Calculated properties

C27H41NO8S in #1 by r²SCAN+rVV10 → electrons per atom (filled shells, C 2p) 2.8, band centre from the valence band top (filled shells, C 2p) -4.90 eV, electrons per atom (filled shells, H 1s) 0.7, band centre from the valence band top (filled shells, H 1s) -5.00 eV, electrons per atom (filled shells, O 2p) 4.5, band centre from the valence band top (filled shells, O 2p) -4.17 eV
Ga4InAg3Sr2 in #115 by r2SCAN meta-GGA → states at the Fermi level per eV per atom of its element (Sr 4d) 0.47, states at the Fermi level per eV per atom of its element (Ag 4d) 0.075, states at the Fermi level per eV per atom of its element (In 5s) 0.021, states at the Fermi level per eV per atom of its element (In 5p) 0.27, states at the Fermi level per eV per atom of its element (Ga 4s) 0.051, states at the Fermi level per eV per atom of its element (Ga 4p) 0.55
MgSr2P2 in #72 by r²SCAN+rVV10 → hole mass (along c) 0.39 m_e, hole mass (along b) 0.44 m_e, hole mass (along a) 3.3 m_e
Al3Au9Sr in #12 by r2SCAN meta-GGA → colour CIELAB (L*) 86, colour CIELAB (a*) 0.00, colour CIELAB (b*) 6, colour CIELAB (C*) 6
C6H16GeI2P2 in #2 by r²SCAN+rVV10 → volume 12.2 Å³ per atom; vs lab value: volume 12.36 Å³/atom (120 K, diffraction)
Ba2BiInO6 in Fm-3m by r2SCAN meta-GGA → hydrostatic bulk modulus 130 GPa
Sb8Se9S3 in #2 by r²SCAN+rVV10 shifted to the HSE06 gap → refractive index at long wavelengths 3.70, electronic permittivity 13.7, refractive index at 589 nm 4.94, birefringence at long wavelengths 0.581, birefringence at 589 nm 1.316, onset of direct absorption at 1 per μm 1.64 eV
BaSr2Au9 in R-3m by r2SCAN meta-GGA → formation energy -0.58 eV per atom
SnSr2SeS3 in #40 by r²SCAN+rVV10 → hole mass (along a) 0.86 m_e, hole mass (along b) 3.4 m_e, hole mass (along c) 3.5 m_e
Mg2SiO4 in #36 by r2SCAN meta-GGA → mean Bader charge (Mg) 1.76 e, mean Bader charge (Si) 3.30 e, mean Bader charge (O) -1.70 e
In2AgF7 in #166 by r2SCAN meta-GGA → elastic constant (C11) 131 GPa, elastic constant (C12) 94.9 GPa, elastic constant (C13) 58.8 GPa, elastic constant (C33) 146 GPa, elastic constant (C44) 25.6 GPa, elastic constant (C14) 9.9 GPa
KAuI4O12 in #1 by r2SCAN meta-GGA → electrons per atom (filled shells, O 2p) 4.9, band centre from the valence band top (filled shells, O 2p) -2.22 eV
MnAgTl2Br6 in #12 by r²SCAN+U+rVV10 → nearest neighbours (Mn–Br) 2.59 Å, nearest neighbours (Ag–Br) 2.66 Å, nearest neighbours (Tl–Br) 3.33 Å
PaBe13 in Fm-3c by r2SCAN meta-GGA (remark: metallic, and in good metals electrons carry most of the heat) → bulk over shear modulus 0.93, longitudinal sound speed 8.40 km/s, transverse sound speed 5.58 km/s, mean sound speed 6.10 km/s, Debye temperature 858 K, minimum lattice thermal conductivity 2.4 W/(m K)
FeZrSc3 in #62 by r2SCAN meta-GGA → field gradient Vzz (Zr) -7.25 ×10²¹ V/m², field gradient's asymmetry (Zr) 0.77, quadrupole coupling size (Zr) 30.8 MHz, highest NQR line (Zr) 8.47 MHz, field gradient Vzz (Fe) -4.26 ×10²¹ V/m², field gradient's asymmetry (Fe) 0.32
AcIO5 in #15 by HSE06 hybrid DFT → theoretical least direct gap 3.26 eV, theoretical band gap with spin-orbit coupling 3.16 eV, theoretical least direct gap with spin-orbit coupling 3.28 eV